Calculated properties

[r2SCAN+rVV10] β-gallium(II) sulfide (P63/mmc, #194): elastic modulus c11 = 124 GPa, elastic modulus c12 = 32.8 GPa, elastic modulus c13 = 10.2 GPa, elastic modulus c33 = 36.9 GPa, elastic modulus c44 = 9.9 GPa; vs measured: C11 122 GPa (Brillouin scattering by Polian et al.), C12 35.7 GPa (single crystal), C13 15 GPa (β, single crystal, Brillouin scattering), C33 36 GPa (295 K, ultrasound), C44 8.1 GPa (β, single crystal, Brillouin scattering)